Task: estimate the PET-MAD-S 1.6+D3(BJ) (machine-learned potential) result for KGeSb (P3m1).
Answer: atomic volume 31 Å³/atom

Task: estimate the PET-OMat-S (machine-learned potential) result for CuRhMo (Imm2).
Answer: atomic volume 14 Å³/atom

Q: What does PET-OMAD-S (machine-learned potential) give for CuSrO2 (Cmcm) (-2% biaxial strain in the (010) plane)?
A: The atomic volume is 14 Å³/atom.

Q: What does DFT (PBEsol) give for VPt3 (Pm-3m)?
A: The atomic volume is 14 Å³/atom.
When VPt3 (Pm-3m) is measured, the volume is 14.59 Å³/atom (diffraction).

Task: estimate the DFT (r2SCAN) result for Sn2Rh (I4/mcm).
Answer: atomic volume 20 Å³/atom
As measured, it has a volume of 19.25 Å³/atom (diffraction).

Q: What does PET-OMat-S (machine-learned potential) give for ordered ScTiSi0.25Ge0.75 (I4mm)?
A: The atomic volume is 19 Å³/atom.

Task: estimate the PET-OMAD-S (machine-learned potential) result for MoPt2-type Ni2V.
Answer: atomic volume 11 Å³/atom
In the lab, Ni2V (Immm) shows a volume of 11.57 Å³/atom (diffraction).

Task: estimate the HISS result for Cu4YMg (F-43m).
Answer: atomic volume 16 Å³/atom

Task: estimate the DFT (PBEsol) result for NbWGe2Si2 (Cmmm).
Answer: atomic volume 15 Å³/atom

Q: What does PET-MAD-S 1.6 (machine-learned potential) give for Pd2CaAsP3 (Imm2)?
A: The atomic volume is 20 Å³/atom.

Task: estimate the PBEsol+U result for AuAlS2 (I-42d).
Answer: atomic volume 20 Å³/atom

Q: What does r2SCAN+D3(BJ) give for PdSe2Br6 (P-1) (at 3 GPa)?
A: The atomic volume is 26 Å³/atom.